CoPt2Ni3 in P-3m1 was studied in HSE12s, where its theoretical band gap equals 0.0 eV.
Sc8P2As2Bi3Sb in C2/m was studied in PBEsol, where its theoretical band gap equals 0.0 eV.
Within PBEsol, the (11-20) surface plane of MnRhAs in P63mc (4.0 Å slab) is found to have a theoretical band gap of 0.0 eV.
Within v2-sregTM, the (11-20) surface of PdNi2InSb in P3m1 (8.4 Å film) is found to have a theoretical band gap of 0.0 eV.
Within HSE06, NdCoAsO in P4/nmm is found to have a theoretical band gap of 0.0 eV. Experiment gives NdCoAsO (P4/nmm) a band gap of 0 eV (metallic, no gap).
Within HISS, the (100) surface plane of LaRuGe in P4/nmm (8.6 Å slab) is found to have a theoretical band gap of 0.0 eV.
The (100) surface of Sr2MgIn2 in P4/mbm (15.8 Å film) was studied in HSE06, where its theoretical band gap equals 0.0 eV.
The (100) surface plane of SrAg4Ge2 in Cmmm (11.0 Å slab) was studied in HSE06, where its theoretical band gap equals 0.0 eV.
The (110) surface plane of Ag2ZnSiS4 in Pmn21 (10.0 Å slab) was studied in mBEEF, where its theoretical band gap equals 2.5 eV. Measurements on bulk Ag2ZnSiS4 (Pc) find an optical gap of 3.28 eV (at an unstated temperature, by diffuse reflectance spectroscopy).
Within PBEsol, the (010) surface plane of ZnWO4 in P21/c (9.3 Å slab) (remark: doubtful: the cells may differ in a second way, such as a distortion that only some of them made, so their differences needn't come from the stated change) is found to have a theoretical band gap of 2.8 eV.
Within BEEF-vdW, the (11-20) surface of AuInBi in P3m1 (9.4 Å film) is found to have a theoretical band gap of 0.0 eV.
The (010) surface plane of LaAu6 in C2/c (7.8 Å slab) was studied in HSE06, where its theoretical band gap equals 0.0 eV.
The (110) surface plane of AuGeP2 in I-42d (3.9 Å slab) was studied in r2SCAN, where its theoretical band gap equals 0.0 eV.
The (100) surface of LaSnSe in P4/nmm (12.5 Å film) was studied in HSE06, where its theoretical band gap equals 0.0 eV.
Within PBEsol, Bi2Sb2SeTe5 in Imm2 is found to have a theoretical band gap of 0.0 eV.
Ti5WMn4 in P4/mmm was studied in HSE06, where its theoretical band gap equals 0.0 eV.
Ba4SbBiO in I4mm was studied in MS1, where its theoretical band gap equals 0.9 eV.
The (100) surface plane of La3Zn2Ga in Cmmm (7.8 Å slab) was studied in HSE06, where its theoretical band gap equals 0.0 eV.
Within r2SCAN, the (110) surface plane of LiBi3O4At2 in Amm2 (5.9 Å slab) is found to have a theoretical band gap of 1.6 eV.
A thin (001)-oriented layer of Cu3V2O8 (~12 Å thick) was studied in optPBE-vdW, where its theoretical band gap equals 0.0 eV.
The (110) surface of Ti2CrRh in P4/mmm (4.2 Å film) was studied in HSE12, where its theoretical band gap equals 0.0 eV.
The (11-20) surface plane of HgBiAs in P3m1 (8.2 Å slab) was studied in LDA, where its theoretical band gap equals 0.7 eV.
Within GAM, the (110) surface plane of Rh3Pd in P4/mmm (7.6 Å slab) is found to have a theoretical band gap of 0.0 eV.
AlGaSn2Te2 in P2/m was studied in HSE06+D3(BJ) (remark: doubtful), where its theoretical band gap equals 0.2 eV.